First-principles data

cubic perovskite GeTiO3 | PBEsol | νH 0.305 | polycrystalline P-wave velocity 7.988 km s⁻¹ | S-wave velocity of the polycrystalline material 4.235 km s⁻¹ | Debye characteristic temperature from elastic data 627.9 K
cubic BaSnO3 | PBEsol (remark: doubtful: two programs disagree under PBEsol) | νH 0.237 | polycrystalline P-wave velocity 6.229 km s⁻¹; vs experiment: Poisson's ratio 0.22 (cubic, ceramic, 298 K, about 95% dense, derived from measured E and G), longitudinal speed of sound 6.373 km/s (polycrystal, 95% dense, ultrasonic pulse-echo)
K4SnTe4 in P-43m, no. 215 | PBEsol | νH 0.313 | polycrystalline P-wave velocity 2.412 km s⁻¹ | S-wave velocity of the polycrystalline material 1.258 km s⁻¹ | Debye characteristic temperature from elastic data 122.2 K
rock-salt ZnO in Fm-3m, no. 225 | LDA | νH 0.340 | polycrystalline P-wave velocity 6.527 km s⁻¹ | S-wave velocity of the polycrystalline material 3.216 km s⁻¹ | Debye characteristic temperature from elastic data 511.4 K; vs experiment: ZnO (P63mc): Poisson's ratio 0.358 (single crystal), longitudinal speed of sound 6.4 km/s (300 K), transverse speed of sound 2.945 km/s (300 K), Debye temperature 416 K
Ba in Im-3m | PBEsol | νH 0.221; vs experiment: Poisson's ratio 0.28 (A2, 298 K)
cubic SrSnO3 in Pm-3m, no. 221 | PBE | νH 0.244 | polycrystalline P-wave velocity 6.528 km s⁻¹ | S-wave velocity of the polycrystalline material 3.800 km s⁻¹ | Debye characteristic temperature from elastic data 522.0 K
zinc-blende GaP in F-43m | LAK | νH 0.216 | Vickers hardness predicted by an empirical model 8.429 GPa | polycrystalline P-wave velocity 6.222 km s⁻¹ | S-wave velocity of the polycrystalline material 3.746 km s⁻¹ | Debye characteristic temperature from elastic data 446.9 K; vs experiment: Poisson's ratio 0.31 (single crystal), Knoop hardness 9.5 GPa, longitudinal speed of sound 6.33 km/s, transverse speed of sound 3.75 km/s, Debye temperature 450 K (zincblende)
L12 AuCu3 in Pm-3m | r2SCAN | νH 0.349 | polycrystalline P-wave velocity 4.381 km s⁻¹ | S-wave velocity of the polycrystalline material 2.109 km s⁻¹ | Debye characteristic temperature from elastic data 299.7 K; vs experiment: Debye temperature 285 K (ordered L1_2, calorimetric)